DFT results

compound & symmetry & case & functional & remark & result & measured \\
\hline
AlGaP2 & P3m1, #156 & +2% axial strain in the [11-20] direction & PBEsol on HSE06 bands+SOC & doubtful & hole mobility at 300 K (along the stress) 140.0 cm²/(V s) & - \\
Cu3PSe4 & P-43m, #215 & - & HSE & - & volume 20.8 Å³ per atom & Cu3PSe4 (Pmn21): volume = 20.45 Å³/atom (diffraction) \\
NaCl-type CdSe & - & (110)-plane biaxial strain: +2.4% & AM05 & - & volume 23.1 Å³ per atom & unstrained CdSe (P63mc): volume = 28.05 Å³/atom (diffraction) \\
PbCa2SrSe4 & P2/m, #10 & - & GGA-PBEsol & - & computed band gap 2.10 eV & - \\